First-principles data

EuPtBi (P6₃mc, hexagonal)
functional: r2SCAN meta-GGA
ΔE_f: -0.87 eV per atom

SrNi (P63/mmc)
functional: r2SCAN meta-GGA
site magnetic moment (max.): 0.69 μB
J_s: 0.09 T
abs(P(E_F)): 8 %
lowest energy among non-FM spin configurations, referenced to FM: 10 meV per magnetic atom

SrEuSe₂ (P3̄m1, trigonal)
functional: r2SCAN meta-GGA
calculated minimum direct energy gap: 0.26 eV

KPd₂P₂ (I4/mmm, tetragonal), no spin
functional: r2SCAN meta-GGA
calculated band gap: 0.00 eV

Li₇Rh₆In₃ (R3̄m, rhombohedral)
functional: r2SCAN meta-GGA
calculated band gap: 0.00 eV

TlAgP₂S₆ (P3̄1c, trigonal)
functional: r2SCAN+rVV10
D_calc: 4.30 g/cm3
energy above the convex hull of competing phases: 41 meV atom⁻¹
crystal binding energy relative to isolated atoms: 3.39 eV per atom

CrGa (Fd3̄m, cubic)
functional: HSE06+D3
magnetic moment: 0.00 μB/atom

Cr(IO3)3 (P63)
functional: r2SCAN+rVV10
cell volume per atom: 14.1 Å³ per atom

Cs3SrCa2Bi3 (Cmme)
functional: DFT (PBE)
ΔE_f: -0.73 eV per atom

NaAsS2 (C2/c)
functional: DFT (PBE)
ΔE_f: -0.61 eV per atom

YScCo₂Ge₄ (Pmma, orthorhombic)
functional: r2SCAN meta-GGA
magnetic moment: 0.00 μB/atom

polar orthorhombic ZrO₂
functional: HSE06 hybrid DFT
calculated minimum direct energy gap: 5.70 eV
D_calc: 6.04 g/cm3
energy above the convex hull of competing phases: 22 meV atom⁻¹
experimental value: ZrO2 (monoclinic, P21/c): smallest direct gap = 5.3 eV (electron energy loss spectroscopy); ZrO2 (α, P21/c): density = 5.68 g/cm³

Cu₂CoO₄ (P1̄, triclinic)
functional: r2SCAN meta-GGA
site magnetic moment (max.): 0.50 μB
J_s: 0.00 T
abs(P(E_F)): 0.0 %
lowest energy among non-FM spin configurations, referenced to FM: -7 meV per magnetic atom

CsFe₂F₇ (Pmc2₁, orthorhombic)
functional: r2SCAN+U
ΔE_f: -2.76 eV per atom

NbMnSi (P6̄2m, hexagonal)
functional: DFT (PBE)
D_calc: 6.97 g/cm3
energy above the convex hull of competing phases: 16 meV atom⁻¹
crystal binding energy relative to isolated atoms: 5.73 eV per atom
N(E_F): 0.58 per eV per atom

Li₂ZnSiSe₄ (I4̄, tetragonal)
functional: HSE06 hybrid DFT
magnetic moment: 0.00 μB/atom